Relaxed structures from a DFT study of K on B's site in BAs (F-43m)

They can include metastable forms and reference structures, such as a clean host or a free molecule. Learned potentials proposed many of the starting structures, and made any amorphous part.

A periodic cell (As27B26K, charge -2), relaxed in r2SCAN with forces of up to 0.11 eV/Å left:
54
Lattice="-7.1767 0 7.1767 0 7.1767 7.1767 -7.1767 7.1767 0" pbc="T T T"
K -7.182 7.179 0.958
As -3.587 3.591 3.526
As -5.978 5.981 3.542
As -8.373 8.377 3.543
B -2.39 2.395 4.734
B -4.783 4.788 4.734
B -7.176 7.179 4.753
As -5.995 3.577 5.902
As -8.377 5.977 5.945
As -3.572 5.998 5.902
As -10.778 8.361 5.902
As -5.974 8.38 5.945
As -8.355 10.782 5.902
B -4.775 2.41 7.023
B -2.399 4.774 7.023
B -7.163 4.779 7.136
B -9.577 7.192 7.135
B -4.775 7.167 7.136
B -7.188 9.579 7.135
As -8.365 3.578 8.318
As -10.778 5.99 8.32
As -5.975 5.979 8.335
As -8.376 8.379 8.335
As -3.573 8.369 8.319
As -10.764 10.768 8.263
As -5.986 10.781 8.318
As -12.602 8.932 8.801
As -8.924 12.604 8.802
B -9.559 4.795 9.517
B -4.784 4.788 9.533
B -7.176 7.179 9.53
B -9.567 9.571 9.533
B -4.791 9.564 9.516
B -7.183 2.46 9.595
B -11.898 7.17 9.594
B -2.454 7.188 9.595
B -7.167 11.898 9.594
As -8.368 5.986 10.732
As -5.983 8.373 10.73
As -10.712 8.362 10.768
As -8.358 10.714 10.768
As -13.169 10.821 10.768
As -10.816 13.173 10.77
B -7.142 4.812 11.938
B -4.81 7.146 11.937
B -9.542 7.213 11.936
B -7.207 9.547 11.938
B -11.95 9.583 11.943
B -9.578 11.952 11.943
As -8.345 8.348 13.113
As -10.764 10.767 13.147
As -13.183 13.188 13.115
B -9.551 9.556 14.271
B -11.975 11.979 14.271

A periodic cell (As27B26K), relaxed in r2SCAN:
54
Lattice="-7.1767 0 7.1767 0 7.1767 7.1767 -7.1767 7.1767 0" pbc="T T T"
K -7.174 7.184 0.988
As -3.587 3.591 3.51
As -6.001 6.004 3.506
As -8.35 8.354 3.507
B -2.377 2.381 4.693
B -4.797 4.8 4.693
B -7.176 7.178 4.743
As -5.989 3.618 5.899
As -8.367 5.986 5.945
As -3.619 5.995 5.898
As -10.734 8.363 5.897
As -5.984 8.372 5.944
As -8.363 10.74 5.9
B -4.74 2.434 6.988
B -2.436 4.747 6.99
B -7.162 4.795 7.142
B -9.56 7.19 7.142
B -4.792 7.168 7.142
B -7.189 9.563 7.142
As -8.36 3.59 8.313
As -10.765 5.993 8.314
As -5.982 5.987 8.348
As -8.369 8.371 8.348
As -3.586 8.366 8.314
As -5.99 10.768 8.312
As -10.764 10.768 8.433
As -12.663 8.871 8.619
As -8.861 12.668 8.615
B -9.558 4.796 9.518
B -4.794 9.562 9.518
B -7.134 2.485 9.569
B -4.817 4.82 9.597
B -2.476 7.14 9.57
B -11.874 7.219 9.57
B -7.176 7.179 9.55
B -9.534 9.539 9.596
B -7.217 11.875 9.568
As -8.373 5.982 10.738
As -5.979 8.376 10.737
As -10.712 8.359 10.812
As -8.354 10.714 10.811
As -13.175 10.822 10.812
As -10.815 13.176 10.811
B -7.167 4.824 11.957
B -9.534 7.188 11.952
B -4.817 7.169 11.952
B -7.185 9.535 11.955
B -11.952 9.582 11.96
B -9.577 11.953 11.96
As -8.343 8.343 13.129
As -13.184 13.192 13.131
As -10.764 10.767 13.162
B -9.548 9.551 14.281
B -11.979 11.984 14.281

A periodic cell (As27B26K, charge +2), relaxed in r2SCAN with forces of up to 0.12 eV/Å left:
54
Lattice="-7.1767 0 7.1767 0 7.1767 7.1767 -7.1767 7.1767 0" pbc="T T T"
K -0.487 0.555 0.49
B -7.096 4.731 2.386
B -4.724 7.085 2.392
As -3.559 3.553 3.558
As -5.959 5.957 3.592
As -8.336 8.335 3.562
B -7.104 2.368 4.735
B -2.376 7.076 4.739
B -4.756 4.739 4.764
B -7.153 7.156 4.768
B -9.541 9.535 4.752
As -10.732 8.333 5.945
As -8.339 10.725 5.943
As -5.967 3.566 5.972
As -8.354 5.967 5.957
As -3.585 5.956 5.967
As -5.965 8.357 5.956
B -2.379 4.726 7.1
B -4.776 7.158 7.15
B -11.902 9.55 7.11
B -7.158 4.774 7.151
B -9.545 7.157 7.159
B -7.157 9.546 7.158
As -8.34 3.576 8.333
As -10.729 5.947 8.338
As -5.97 5.969 8.344
As -8.345 8.346 8.338
As -3.579 8.341 8.332
As -5.951 10.731 8.339
As -10.754 10.756 8.398
As -12.703 8.666 8.708
As -8.648 12.735 8.661
B -9.546 4.749 9.545
B -7.162 7.159 9.544
B -9.528 9.537 9.536
B -4.756 9.543 9.546
B -4.793 4.795 9.572
B -14.304 9.607 9.6
B -9.595 14.312 9.583
As -8.34 5.941 10.721
As -5.949 8.338 10.724
As -10.743 8.405 10.761
As -8.39 10.749 10.76
As -13.16 10.82 10.807
As -10.813 13.158 10.8
B -11.962 9.591 11.963
B -14.336 11.989 11.985
B -9.583 11.966 11.961
B -11.989 14.336 11.981
As -8.724 8.697 12.698
As -10.824 10.829 13.167
As -13.219 13.214 13.186
B -9.624 9.621 14.302
B -12.011 12.011 14.338

A periodic cell (As27B26K, charge +2, atomic moments summing to 1.2 μB), relaxed in r2SCAN with forces of up to 0.14 eV/Å left:
54
Lattice="-7.1767 0 7.1767 0 7.1767 7.1767 -7.1767 7.1767 0" pbc="T T T"
B -4.792 4.791 0.009
K -0.341 0.357 0.451
As -8.333 8.335 3.549
As -3.573 3.572 3.559
As -5.982 5.982 3.555
B -7.111 2.396 4.747
B -4.777 4.773 4.743
B -2.4 7.105 4.742
B -9.543 9.543 4.734
B -4.795 0.013 4.795
B -9.568 4.78 4.796
B -0.015 4.795 4.795
B -7.16 7.161 4.769
B -4.781 9.57 4.797
As -10.721 8.353 5.947
As -8.356 10.721 5.947
As -5.968 3.599 5.96
As -8.358 5.975 5.965
As -3.603 5.966 5.957
As -5.975 8.359 5.966
B -4.733 2.402 7.076
B -2.407 4.732 7.074
B -7.16 4.785 7.16
B -9.549 7.167 7.166
B -4.783 7.161 7.16
B -7.168 9.549 7.166
As -8.343 3.584 8.341
As -10.741 5.971 8.35
As -3.585 8.346 8.342
As -5.973 5.975 8.36
As -8.359 8.359 8.359
As -5.972 10.741 8.35
As -10.752 10.754 8.413
As -8.731 12.72 8.646
As -12.71 8.739 8.66
B -9.554 4.763 9.55
B -4.796 4.798 9.584
B -11.921 7.138 9.561
B -7.167 7.167 9.554
B -9.535 9.54 9.577
B -14.312 9.61 9.585
B -4.765 9.553 9.551
B -7.141 11.92 9.561
B -9.606 14.317 9.582
As -8.356 5.963 10.733
As -5.965 8.356 10.735
As -10.753 8.364 10.773
As -13.149 10.798 10.804
As -8.356 10.754 10.774
As -10.793 13.15 10.802
As -8.692 8.684 12.757
As -13.076 13.072 13.075
As -10.788 10.789 13.166
B -9.593 9.593 14.338

A periodic cell (As27B26K, charge -1, atomic moments summing to 0.6 μB), relaxed in r2SCAN with forces of up to 0.13 eV/Å left:
54
Lattice="-7.1767 0 7.1767 0 7.1767 7.1767 -7.1767 7.1767 0" pbc="T T T"
K -7.176 7.18 0.975
As -3.587 3.591 3.515
As -5.989 5.993 3.523
As -8.362 8.366 3.523
B -2.384 2.388 4.712
B -4.791 4.793 4.712
B -7.175 7.179 4.748
As -5.991 3.597 5.901
As -8.373 5.981 5.944
As -3.595 5.994 5.9
As -10.756 8.365 5.9
As -5.978 8.376 5.944
As -8.36 10.761 5.901
B -4.758 2.422 7.008
B -2.417 4.759 7.007
B -7.162 4.788 7.138
B -9.568 7.192 7.138
B -4.782 7.166 7.138
B -7.189 9.571 7.138
As -8.362 3.585 8.314
As -10.771 5.993 8.315
As -5.977 5.982 8.341
As -8.374 8.377 8.341
As -3.579 8.367 8.316
As -5.988 10.775 8.314
As -10.764 10.768 8.353
As -12.631 8.904 8.715
As -8.896 12.632 8.713
B -9.558 4.796 9.515
B -7.175 7.179 9.538
B -4.793 9.563 9.516
B -7.159 2.473 9.583
B -4.799 4.803 9.568
B -11.885 7.195 9.584
B -2.466 7.164 9.584
B -9.551 9.556 9.568
B -7.192 11.885 9.583
As -8.37 5.985 10.733
As -5.981 8.374 10.733
As -10.712 8.36 10.792
As -8.354 10.713 10.792
As -13.174 10.822 10.792
As -10.816 13.176 10.792
B -7.157 4.817 11.946
B -9.54 7.199 11.943
B -4.812 7.16 11.944
B -7.194 9.541 11.946
B -11.951 9.582 11.95
B -9.578 11.952 11.95
As -8.345 8.345 13.117
As -13.183 13.19 13.117
As -10.764 10.767 13.154
B -9.549 9.553 14.275
B -11.979 11.983 14.275

A periodic cell (As27B26K, charge +1, atomic moments summing to 0.6 μB), relaxed in r2SCAN with forces of up to 0.15 eV/Å left:
54
Lattice="-7.1767 0 7.1767 0 7.1767 7.1767 -7.1767 7.1767 0" pbc="T T T"
K -7.178 7.187 0.983
As -3.586 3.592 3.518
As -6 6.005 3.53
As -8.349 8.355 3.531
B -2.381 2.387 4.706
B -4.791 4.796 4.705
B -7.175 7.18 4.759
As -5.985 3.622 5.914
As -3.619 5.994 5.912
As -10.73 8.366 5.912
As -8.363 10.738 5.915
As -8.368 5.985 5.953
As -5.981 8.375 5.952
B -4.732 2.442 7.014
B -2.441 4.741 7.015
B -7.164 4.794 7.148
B -9.561 7.188 7.148
B -4.788 7.172 7.148
B -7.184 9.566 7.148
As -8.353 3.588 8.323
As -10.768 5.999 8.323
As -5.981 5.988 8.345
As -8.368 8.372 8.344
As -3.581 8.36 8.323
As -5.995 10.772 8.323
As -10.762 10.768 8.444
As -12.665 8.869 8.654
As -8.859 12.669 8.653
B -9.566 4.788 9.516
B -7.175 7.18 9.543
B -4.783 9.571 9.516
B -7.138 2.478 9.584
B -4.817 4.823 9.595
B -2.467 7.146 9.584
B -11.882 7.213 9.583
B -9.531 9.537 9.595
B -7.21 11.884 9.582
As -8.377 5.977 10.715
As -5.972 8.383 10.715
As -10.708 8.372 10.82
As -8.365 10.712 10.82
As -13.16 10.826 10.821
As -10.818 13.164 10.82
B -9.53 7.159 11.948
B -4.819 7.201 11.949
B -7.153 9.535 11.95
B -7.196 4.826 11.952
B -11.947 9.585 11.975
B -9.578 11.951 11.975
As -8.336 8.342 13.078
As -13.191 13.198 13.082
As -10.763 10.768 13.184
B -9.527 9.534 14.306
B -11.998 12.002 14.306

A periodic cell (As27B26K, charge +2), relaxed in r2SCAN with forces of up to 0.15 eV/Å left:
54
Lattice="-7.1767 0 7.1767 0 7.1767 7.1767 -7.1767 7.1767 0" pbc="T T T"
K -7.317 7.328 0.871
As -3.581 3.584 3.522
As -6.001 6.003 3.534
As -8.347 8.35 3.55
B -2.385 2.386 4.718
B -4.784 4.786 4.707
B -7.17 7.174 4.763
As -5.978 3.616 5.924
As -3.616 5.986 5.921
As -10.732 8.359 5.922
As -8.36 10.736 5.923
As -8.364 5.979 5.952
As -5.976 8.371 5.951
B -4.734 2.426 7.041
B -2.429 4.742 7.038
B -7.163 4.787 7.144
B -9.557 7.179 7.145
B -4.784 7.169 7.143
B -7.177 9.562 7.144
As -8.342 3.582 8.324
As -10.759 5.989 8.319
As -5.978 5.984 8.335
As -3.578 8.348 8.322
As -8.36 8.363 8.332
As -5.987 10.763 8.32
As -10.76 10.765 8.434
As -12.669 8.836 8.685
As -8.83 12.673 8.679
B -9.566 4.774 9.51
B -7.171 7.174 9.531
B -4.771 9.57 9.51
B -7.136 2.467 9.593
B -4.813 4.817 9.585
B -2.461 7.142 9.591
B -11.902 7.183 9.557
B -9.527 9.533 9.571
B -7.184 11.902 9.558
As -8.37 5.96 10.692
As -5.958 8.374 10.692
As -10.719 8.386 10.794
As -8.379 10.722 10.795
As -13.15 10.829 10.82
As -10.823 13.153 10.82
B -9.541 7.118 11.915
B -4.822 7.208 11.948
B -7.116 9.545 11.917
B -7.204 4.824 11.95
B -11.945 9.585 11.974
B -9.579 11.949 11.974
As -8.421 8.425 12.939
As -13.194 13.195 13.065
As -10.768 10.772 13.186
B -9.53 9.535 14.313
B -12.005 12.009 14.315

A periodic cell (As27B26K, charge +2), relaxed in r2SCAN with forces of up to 0.14 eV/Å left:
54
Lattice="-7.1767 0 7.1767 0 7.1767 7.1767 -7.1767 7.1767 0" pbc="T T T"
K -7.177 7.18 0.922
As -3.587 3.591 3.517
As -6.003 6.006 3.54
As -8.348 8.352 3.54
B -2.387 2.39 4.707
B -4.788 4.792 4.707
B -7.176 7.179 4.763
As -5.983 3.622 5.919
As -3.618 5.991 5.918
As -10.733 8.368 5.918
As -8.368 10.737 5.919
As -8.371 5.983 5.951
As -5.98 8.376 5.95
B -4.733 2.441 7.034
B -2.441 4.741 7.034
B -7.167 4.792 7.142
B -9.563 7.186 7.142
B -4.788 7.172 7.142
B -7.184 9.566 7.142
As -8.351 3.588 8.32
As -10.768 6.003 8.319
As -5.983 5.988 8.333
As -8.368 8.37 8.333
As -3.583 8.356 8.319
As -6.001 10.77 8.32
As -10.763 10.768 8.44
As -12.676 8.857 8.675
As -8.85 12.679 8.675
B -9.574 4.781 9.505
B -7.176 7.179 9.528
B -4.777 9.578 9.505
B -7.147 2.466 9.577
B -4.819 4.823 9.582
B -11.891 7.205 9.577
B -2.46 7.154 9.577
B -9.532 9.536 9.582
B -7.204 11.892 9.576
As -8.383 5.971 10.687
As -5.968 8.387 10.687
As -10.71 8.384 10.81
As -8.378 10.712 10.81
As -13.149 10.824 10.81
As -10.818 13.151 10.81
B -7.222 4.822 11.932
B -9.532 7.133 11.931
B -4.82 7.225 11.932
B -7.129 9.537 11.932
B -11.946 9.586 11.975
B -9.582 11.949 11.975
As -8.356 8.362 13.009
As -13.173 13.174 13.01
As -10.764 10.768 13.187
B -9.519 9.524 14.316
B -12.009 12.011 14.316

A periodic cell (As64B63K, charge +2), relaxed in r2SCAN:
128
Lattice="-9.5689 0 9.5689 0 9.5689 9.5689 -9.5689 9.5689 0" pbc="T T T"
B -4.781 4.783 0.019
K -9.104 9.168 0.551
B -2.469 0.054 2.422
B -4.809 2.416 2.395
B -0.058 2.471 2.428
B -7.202 4.814 2.393
B -2.416 4.808 2.396
B -4.812 7.201 2.397
As -3.614 3.613 3.586
As -6.008 6.008 3.587
As -8.407 8.412 3.607
As -10.784 10.781 3.601
B -4.804 0.052 4.791
B -7.198 2.418 4.782
B -2.42 2.416 4.783
B -9.577 4.778 4.818
B -4.81 4.806 4.782
B -0.053 4.806 4.793
B -11.978 7.19 4.815
B -7.198 7.2 4.783
B -2.419 7.194 4.782
B -9.592 9.597 4.802
B -4.769 9.578 4.826
B -7.183 11.984 4.816
As -6.006 3.614 5.978
As -8.394 6.006 5.986
As -3.616 6.003 5.977
As -10.783 8.398 5.997
As -6.002 8.396 5.987
As -13.17 10.791 5.989
As -8.392 10.79 5.998
As -10.791 13.169 5.987
B -7.165 0.061 7.12
B -0.065 7.157 7.114
B -4.803 2.419 7.169
B -11.97 4.796 7.195
B -7.197 4.81 7.176
B -2.424 4.798 7.168
B -14.355 7.193 7.189
B -9.585 7.199 7.186
B -4.811 7.193 7.176
B -11.979 9.593 7.185
B -7.196 9.588 7.185
B -9.591 11.983 7.185
B -4.789 11.971 7.195
B -7.188 14.361 7.187
As -8.407 3.624 8.363
As -10.783 6.006 8.381
As -6.008 6.007 8.373
As -13.167 8.397 8.381
As -8.392 8.396 8.38
As -3.627 8.404 8.362
As -15.553 10.787 8.374
As -10.782 10.786 8.381
As -6.002 10.786 8.38
As -13.174 13.172 8.371
As -8.393 13.173 8.38
As -10.792 15.547 8.37
B -7.156 2.478 9.528
B -4.801 4.806 9.541
B -2.48 7.154 9.525
B -9.585 4.813 9.577
B -11.978 7.199 9.578
B -7.198 7.198 9.574
B -14.36 9.6 9.572
B -9.587 9.589 9.577
B -4.811 9.586 9.575
B -11.979 11.982 9.572
B -7.197 11.98 9.576
B -9.598 14.367 9.569
As -10.797 3.623 10.754
As -13.177 6.008 10.77
As -8.395 6.01 10.769
As -15.557 8.415 10.758
As -10.783 8.395 10.771
As -6.01 8.398 10.768
As -13.167 10.791 10.774
As -8.393 10.787 10.77
As -3.622 10.798 10.753
As -15.517 13.224 10.794
As -10.787 13.171 10.772
As -6.005 13.18 10.769
As -13.224 15.518 10.796
As -8.413 15.567 10.754
As -17.576 11.256 11.142
As -11.221 17.61 11.093
B -7.195 4.828 11.969
B -9.589 7.198 11.967
B -4.826 7.197 11.967
B -16.695 9.638 12.036
B -11.978 9.588 11.967
B -7.198 9.59 11.966
B -14.35 11.984 11.983
B -9.588 11.98 11.966
B -11.98 14.355 11.981
B -9.632 16.718 12.019
As -10.791 6.006 13.156
As -13.177 8.397 13.161
As -8.395 8.397 13.155
As -15.498 10.794 13.236
As -10.786 10.787 13.161
As -6.006 10.791 13.157
As -17.939 13.222 13.213
As -13.164 13.167 13.185
As -8.396 13.18 13.158
As -10.794 15.51 13.228
As -15.567 15.57 13.17
As -13.218 17.935 13.209
B -7.199 7.199 14.345
B -9.589 9.588 14.351
B -11.969 11.971 14.378
B -14.368 14.374 14.368
As -10.801 8.405 15.535
As -8.407 10.8 15.536
As -17.941 15.521 15.511
As -15.524 17.939 15.516
As -13.16 10.772 15.573
As -15.551 13.17 15.572
As -10.776 13.166 15.569
As -13.166 15.557 15.571
B -11.966 9.605 16.766
B -9.609 11.971 16.762
As -17.663 17.65 17.538
As -15.515 15.52 17.941
As -10.767 10.765 17.961
As -13.165 13.169 17.954
B -11.97 11.973 19.12
B -16.727 16.734 19.109

A periodic cell (As64B63K, charge +1, atomic moments summing to 0.7 μB), relaxed in r2SCAN:
128
Lattice="-9.5689 0 9.5689 0 9.5689 9.5689 -9.5689 9.5689 0" pbc="T T T"
B -4.785 4.784 0.017
B -7.197 7.199 0.005
K -9.516 9.538 0.913
B -7.184 4.787 2.395
B -2.384 4.78 2.394
B -4.787 7.183 2.397
As -3.585 3.585 3.581
As -5.982 5.983 3.583
As -8.387 8.387 3.603
As -10.745 10.745 3.585
B -4.81 0.015 4.821
B -7.175 2.394 4.78
B -2.385 2.385 4.77
B -9.558 4.755 4.824
B -4.784 4.782 4.779
B -0.016 4.813 4.829
B -11.972 7.164 4.83
B -7.177 7.176 4.778
B -2.396 7.174 4.782
B -9.569 9.568 4.809
B -4.753 9.558 4.83
B -7.166 11.973 4.828
As -5.979 3.591 5.974
As -8.374 5.988 5.985
As -3.592 5.979 5.975
As -10.767 8.372 6.003
As -5.986 8.374 5.986
As -13.145 10.767 5.982
As -8.371 10.768 6.002
As -10.767 13.149 5.985
B -4.771 2.396 7.163
B -11.957 4.776 7.203
B -7.174 4.791 7.169
B -2.402 4.77 7.167
B -14.364 7.182 7.206
B -9.566 7.176 7.19
B -4.793 7.17 7.171
B -0.014 7.173 7.161
B -11.961 9.571 7.19
B -7.177 9.565 7.19
B -9.573 11.96 7.19
B -4.775 11.956 7.204
B -7.183 14.364 7.206
As -8.382 3.608 8.354
As -10.763 5.984 8.387
As -5.988 5.986 8.372
As -13.156 8.379 8.388
As -8.374 8.374 8.386
As -3.611 8.38 8.356
As -15.528 10.767 8.352
As -10.765 10.766 8.386
As -5.984 10.764 8.386
As -13.154 13.151 8.372
As -8.378 13.156 8.387
As -10.769 15.526 8.357
B -7.097 2.475 9.484
B -4.784 4.786 9.543
B -2.482 7.093 9.49
B -9.558 4.79 9.577
B -11.958 7.18 9.582
B -7.178 7.175 9.579
B -14.348 9.582 9.576
B -9.57 9.568 9.582
B -4.793 9.556 9.577
B -11.962 11.961 9.579
B -7.181 11.958 9.582
B -9.582 14.348 9.577
As -10.748 3.587 10.762
As -13.155 5.984 10.772
As -8.372 5.988 10.778
As -15.547 8.395 10.769
As -10.765 8.376 10.778
As -5.989 8.371 10.777
As -3.588 10.749 10.758
As -13.151 10.77 10.778
As -8.376 10.765 10.777
As -15.498 13.21 10.801
As -10.77 13.153 10.778
As -5.983 13.156 10.771
As -13.219 15.491 10.803
As -8.393 15.549 10.766
As -17.432 11.27 11.133
As -11.247 17.457 11.102
B -9.569 7.178 11.973
B -16.658 9.607 12.034
B -11.96 9.57 11.973
B -7.18 9.567 11.972
B -19.096 12.045 12.02
B -14.327 11.962 11.993
B -9.572 11.959 11.972
B -4.78 11.953 11.961
B -11.965 14.328 11.993
B -16.748 14.379 11.993
B -14.382 16.743 11.991
B -9.606 16.666 12.028
B -12.035 19.101 12.012
As -10.766 5.983 13.163
As -13.157 8.375 13.165
As -8.377 8.377 13.167
As -15.483 10.774 13.246
As -10.767 10.767 13.169
As -5.982 10.766 13.161
As -17.936 13.223 13.246
As -13.152 13.151 13.193
As -8.374 13.158 13.162
As -10.775 15.486 13.244
As -15.56 15.557 13.192
As -13.217 17.927 13.239
B -7.19 7.186 14.376
B -9.571 9.57 14.359
B -11.955 11.952 14.38
B -14.355 14.355 14.382
As -10.775 8.374 15.543
As -8.374 10.777 15.541
As -13.154 10.758 15.57
As -15.542 13.165 15.59
As -10.762 13.157 15.565
As -13.165 15.543 15.591
As -17.946 15.551 15.566
As -15.551 17.941 15.562
B -11.964 9.575 16.739
B -7.171 9.583 16.723
B -9.581 11.966 16.733
As -17.888 17.891 17.822
As -10.771 10.773 17.871
As -13.151 13.153 17.969
As -15.551 15.551 17.97
B -11.939 11.94 19.13

A periodic cell (As64B63K, charge -2), relaxed in r2SCAN:
128
Lattice="-9.5689 0 9.5689 0 9.5689 9.5689 -9.5689 9.5689 0" pbc="T T T"
K -9.565 9.559 0.903
B -2.464 0.012 2.452
B -9.559 7.104 2.455
As -3.588 3.589 3.58
As -5.981 5.982 3.579
As -8.367 8.367 3.594
As -10.77 10.77 3.592
B -2.395 2.396 4.784
B -9.568 4.75 4.816
B -4.785 4.786 4.778
B -7.173 7.175 4.785
B -9.569 9.569 4.787
As -5.982 3.587 5.974
As -8.371 5.974 5.978
As -3.586 5.983 5.975
As -10.768 8.369 5.982
As -5.973 8.372 5.979
As -13.164 10.766 5.977
As -8.369 10.768 5.982
As -10.765 13.165 5.978
B -4.782 2.389 7.172
B -7.18 4.788 7.172
B -2.388 4.783 7.172
B -9.568 7.175 7.174
B -4.787 7.181 7.173
B -11.964 9.571 7.174
B -7.174 9.568 7.175
B -9.57 11.965 7.174
As -8.383 3.579 8.349
As -3.577 8.384 8.35
As -15.56 10.754 8.349
As -10.753 15.561 8.35
As -10.763 5.975 8.371
As -5.977 5.977 8.363
As -13.163 8.374 8.371
As -8.371 8.371 8.369
As -10.766 10.767 8.368
As -5.974 10.764 8.371
As -13.16 13.16 8.361
As -8.374 13.164 8.371
B -7.123 2.447 9.506
B -4.785 4.785 9.535
B -2.445 7.125 9.507
B -9.563 4.779 9.565
B -11.962 7.177 9.565
B -7.175 7.176 9.561
B -14.36 9.576 9.565
B -9.569 9.569 9.566
B -4.778 9.563 9.566
B -11.963 11.963 9.56
B -7.176 11.962 9.565
B -9.575 14.361 9.565
As -10.768 3.579 10.749
As -15.559 8.37 10.749
As -15.51 13.196 10.723
As -13.197 15.51 10.723
As -13.158 5.98 10.763
As -8.369 5.982 10.759
As -10.766 8.371 10.764
As -5.982 8.37 10.759
As -13.155 10.768 10.759
As -8.371 10.766 10.764
As -3.579 10.768 10.75
As -10.767 13.155 10.759
As -5.979 13.158 10.764
As -8.37 15.559 10.75
As -17.388 11.317 11.263
As -11.322 17.384 11.271
B -9.579 2.463 12.02
B -11.954 4.785 11.953
B -7.172 4.795 11.954
B -14.354 7.185 11.952
B -9.567 7.176 11.957
B -4.796 7.172 11.954
B -16.673 9.559 12.022
B -11.962 9.571 11.957
B -7.176 9.568 11.957
B -14.344 11.966 11.954
B -9.57 11.963 11.957
B -4.784 11.955 11.953
B -11.966 14.343 11.954
B -7.183 14.355 11.952
As -13.154 13.153 13.15
As -10.763 5.982 13.16
As -13.155 8.374 13.159
As -8.372 8.372 13.155
As -15.492 10.754 13.206
As -10.765 10.765 13.155
As -5.982 10.763 13.16
As -17.954 13.213 13.204
As -8.374 13.156 13.159
As -10.753 15.49 13.208
As -15.553 15.553 13.15
As -13.215 17.954 13.206
B -11.955 7.183 14.347
B -9.568 9.569 14.348
B -7.182 11.956 14.347
B -14.353 14.354 14.349
B -9.568 4.818 14.383
B -7.175 7.176 14.353
B -14.319 9.569 14.384
B -4.818 9.57 14.383
B -16.74 11.968 14.363
B -11.962 11.962 14.352
B -11.968 16.74 14.363
As -10.76 8.378 15.551
As -13.149 10.761 15.551
As -8.376 10.761 15.551
As -10.761 13.149 15.551
As -15.547 13.159 15.556
As -13.159 15.548 15.556
As -17.946 15.557 15.55
As -15.557 17.947 15.55
B -11.962 9.601 16.725
B -14.347 11.964 16.745
B -9.6 11.964 16.725
B -11.964 14.347 16.745
B -16.743 14.361 16.745
B -19.106 16.744 16.723
B -14.361 16.744 16.746
B -16.743 19.107 16.723
As -10.783 10.784 17.89
As -17.921 17.922 17.884
As -13.164 13.164 17.95
As -15.543 15.543 17.951
B -11.967 11.968 19.09
B -14.353 14.354 19.129
B -16.741 16.742 19.089

A periodic cell (As64B63K), relaxed in r2SCAN with forces of up to 0.21 eV/Å left:
128
Lattice="-9.5689 0 9.5689 0 9.5689 9.5689 -9.5689 9.5689 0" pbc="T T T"
B -4.784 4.785 -0.001
K -9.584 9.588 0.891
As -3.586 3.585 3.573
As -5.982 5.982 3.574
As -8.385 8.384 3.583
As -10.754 10.753 3.587
B -4.813 0.005 4.811
B -2.39 2.391 4.77
B -9.563 4.758 4.81
B -4.784 4.785 4.771
B -0.004 4.814 4.811
B -11.973 7.167 4.811
B -7.179 7.18 4.768
B -9.569 9.569 4.795
B -4.757 9.563 4.81
B -7.165 11.973 4.813
As -5.98 3.588 5.966
As -8.374 5.985 5.973
As -3.588 5.979 5.966
As -10.767 8.37 5.988
As -5.984 8.373 5.973
As -13.154 10.764 5.973
As -8.37 10.767 5.989
As -10.764 13.154 5.973
B -4.78 2.393 7.162
B -11.96 4.775 7.188
B -7.175 4.792 7.16
B -2.393 4.779 7.162
B -14.364 7.178 7.188
B -9.567 7.176 7.178
B -4.793 7.175 7.16
B -11.962 9.571 7.177
B -7.176 9.566 7.177
B -9.572 11.962 7.177
B -4.774 11.96 7.189
B -7.178 14.364 7.188
As -8.377 3.598 8.347
As -3.599 8.376 8.346
As -15.54 10.757 8.349
As -10.758 15.54 8.347
As -10.763 5.979 8.374
As -5.983 5.983 8.358
As -13.157 8.373 8.374
As -8.372 8.372 8.373
As -10.766 10.766 8.372
As -5.979 10.761 8.374
As -13.154 13.154 8.358
As -8.374 13.157 8.374
B -7.091 2.478 9.494
B -4.783 4.787 9.528
B -2.476 7.092 9.493
B -9.558 4.787 9.565
B -11.959 7.178 9.569
B -7.175 7.176 9.565
B -14.35 9.579 9.565
B -9.57 9.57 9.569
B -4.786 9.558 9.565
B -11.963 11.963 9.566
B -7.178 11.959 9.568
B -9.579 14.35 9.564
As -15.551 8.384 10.749
As -8.384 15.551 10.749
As -10.752 3.585 10.75
As -13.156 5.981 10.763
As -8.371 5.986 10.764
As -10.764 8.373 10.766
As -5.985 8.37 10.764
As -13.152 10.766 10.764
As -8.373 10.764 10.765
As -3.586 10.752 10.751
As -15.49 13.216 10.759
As -10.766 13.152 10.764
As -5.982 13.155 10.762
As -13.212 15.494 10.758
As -17.44 11.265 11.144
As -11.252 17.454 11.13
B -11.951 4.782 11.953
B -7.169 4.808 11.968
B -14.356 7.186 11.953
B -9.567 7.179 11.961
B -4.804 7.17 11.968
B -16.671 9.597 12.009
B -11.959 9.571 11.961
B -7.178 9.568 11.961
B -19.108 12.038 12.015
B -14.331 11.969 11.968
B -9.57 11.96 11.961
B -4.782 11.953 11.953
B -11.967 14.334 11.967
B -7.185 14.356 11.953
B -9.598 16.672 12.007
B -12.038 19.107 12.013
As -10.764 5.981 13.156
As -13.155 8.373 13.155
As -8.373 8.372 13.158
As -15.489 10.775 13.221
As -10.764 10.764 13.159
As -5.982 10.763 13.156
As -17.931 13.22 13.223
As -13.149 13.151 13.173
As -8.373 13.155 13.155
As -10.775 15.491 13.22
As -15.554 15.557 13.173
As -13.218 17.932 13.222
B -11.958 7.179 14.344
B -7.179 11.958 14.345
B -7.182 7.183 14.364
B -9.568 9.569 14.35
B -11.955 11.956 14.363
B -14.353 14.353 14.364
As -10.763 8.371 15.543
As -8.371 10.763 15.543
As -13.154 10.759 15.555
As -15.542 13.164 15.576
As -10.76 13.155 15.555
As -13.163 15.543 15.575
As -17.948 15.554 15.557
As -15.553 17.948 15.557
B -9.554 7.176 16.726
B -11.965 9.579 16.721
B -7.176 9.553 16.727
B -9.58 11.964 16.721
As -10.792 10.789 17.86
As -17.928 17.926 17.877
As -13.159 13.158 17.962
As -15.549 15.549 17.961
B -11.952 11.952 19.106
B -16.754 16.754 19.106
